Computed values

Crystal	Symmetry	System	Theory	Cell volume per atom [Å³/atom]	measured
HfTa2	Fd-3m	-	PET-OMat-S (machine-learned potential)	19.9	-
monoclinic Hf₂Ti₂VN₅	C2/m	-1% biaxial strain in the (001) plane	MACE-MPA-0 (machine-learned potential)	10.3	-
tetragonal PbSi₄	I4̄m2	-	PBEsol	23.2	-
Sb2SeTe2	R3m	-0.8% biaxial strain in the (0001) plane	PBE+D4	29.7	unstrained Sb2SeTe2 (R-3m): volume 30.32 Å³/atom (302 K, diffraction)